compound; space group; system; measured; functional; computed energy band gap [eV]
stannite-type SnCdCu2Te4; -; biaxially strained by +2.4% in the (001) plane, cell otherwise fixed; -; LDA; 0.00
In4GaScN6; Cm; on the lattice of In4GaAlN6; -; HSE06; 2.19
CaO2; I4/mmm; -; -; PBE0@PBE; 6.02
Al3GaO6; R3; -; Al3GaO6 (alloy, R-3c): band gap 7.88 eV (film, XPS energy-loss onset); HSE06@PBE; 6.32
In2Ba3O5F2; I4/mmm; -; -; PBE0; 4.12
AlScO3; R3m; -; -; vdW-DF2; 3.84
AlB2P3; Fmm2; -; -; rev-vdW-DF2; 0.00
PtS2; -; nanosheet; -; HSE06; 2.68